crystal; symmetry; system; theory; result; measured
InTe; Fmm2; -; optPBE-vdW; cell volume per atom 38.6 Å³/atom; InTe (Fm-3m): volume 29.22 Å³/atom (diffraction)
tetragonal AgAsBa2O6; I4/m; at the lattice parameters of Ba2AgSbO6; DFT-HSE06; computed bandgap 1.54 eV; -